Computed values

With r²SCAN, we obtain for tetragonal Sc2HfAg [P4/mmm, No. 123] a volume per atom of 21.5 Å^3/atom.
With SOGGA, we obtain for cubic Cs3NaSe [Pm-3m, No. 221] (remark: doubtful: the gap is so narrow that the bands may be inverted) an average electron effective mass of 0.26 m_0.
With HSE, we obtain for rhombohedral ordered Mg0.75Cd0.25Te0.25S0.75 [R3m, No. 160] ([11-20] axis strained uniaxially by -1%) a calculated lowest direct band-gap energy E_dir of 2.599 eV.
Calculations on trigonal NaLiTiF6 [P312, No. 149] with PBEsol+SOC yield a calculated electronic band gap of 4.90 eV.
Calculations on tetragonal Fe5Al4Si [P4/mmm, No. 123] ((110) in-plane biaxial strain of -1.5%) with PBEsol+DMFT yield a maximum PM-phase persistent d-shell moment of 0.524 μB, a max. d-shell μ_inst of 1.691 μB and a mass enhancement factor of 1.575.
With CAM-B3LYP+SOC, we obtain for rhombohedral LaBiAl2O6 [R3, No. 146] a lowest ω_opt(Γ) (< 0 if imaginary) of 57.20 cm⁻¹.
Calculations on damiaoite (PtIn2) ([110], [001] shear strain component = +3%) with r²SCAN yield a lowest ω_opt(Γ) (< 0 if imaginary) of 132.4 cm⁻¹.
With HSE, we obtain for BaInN [P4/nmm] a K_0 of 51 GPa.
Calculations on Bi2O3 [R-3c] with r²SCAN yield a calculated lowest direct band-gap energy E_dir of 3.038 eV. When Bi2O3 (β, tetragonal, P-421c) is measured, the band gap is 2.58 eV.
With r²SCAN+rVV10, we obtain for VS2 [R-3m] (remark: not the ground state; doubtful; without LO-TO splitting) a maximum zone-center phonon frequency (no LO-TO splitting) of 447 cm⁻¹. Experiment gives VS2 (P-3m1) a highest zone-centre phonon of 390 cm⁻¹ (powder, 5 K, far-infrared absorption in a CsI pellet).
With HSE, we obtain for rhombohedral ordered Ga0.75Al0.25N [R3m, No. 160] ([11-20] axis strained uniaxially by +0.8%) a strain averaged over the two transverse directions of -0.198 %.
Calculations on tetragonal Ag2Ir5 [I4/mmm, No. 139] with GGA-PBEsol yield a lowest ω_opt(Γ) (< 0 if imaginary) of 61.60 cm⁻¹.
With DD-RSH-CAM, we obtain for orthorhombic Ti4Pt4Pb3Si [Amm2, No. 38] a calculated electronic band gap of 0.70 eV.
With M08-SO, we obtain for CsRbK4Te2H2 [I4/mmm] (-1.5% uniaxial strain along [110]) a calculated lowest direct band-gap energy E_dir of 4.696 eV.
Calculations on trigonal Li3LuSc2Te6 [P-31m, No. 162] with r²SCAN yield a static k value of 20.1.
Calculations on trigonal LaAu2AgAl2 [P-3m1, No. 164] with OFR2 yield a calculated electronic band gap of 0.00 eV.